Simulation summary

| Formula | Space group | Functional | Remark | Calculated band gap [eV] | measured |
|---|---|---|---|---|---|
| ordered Mg0.5Cd0.5Te0.25Se0.75 | C2 | DD-r2SCANH with spin-orbit coupling | - | 2.9 | - |
| Y4AgHg3 | I4/mmm | r2SCAN+rVV10 | - | 0.0 | - |
| SrCa2WN4 | Pbca | DFT-HSE06 | - | 3.7 | - |
| Ca3Al2O6 (C3A) | P1 | DD-RSH-CAM | - | 7.3 | - |
| Mg2Ge3O8 | C2/m | DFT-HSE06 | - | 3.5 | - |
| melilite-type Sr2ZnGe2O7 | - | DFT-HSE06 | - | 5.0 | band gap 4.31 eV (powder, 295 K, diffuse reflectance) |
| NdP3O9 (neodymium metaphosphate) | C2221 | DFT-r2SCAN | 4f levels left out | 6.3 | - |
| ZnTiN2 (zinc titanium nitride) | P3m1 | DFT-HSE06 | - | 2.1 | - |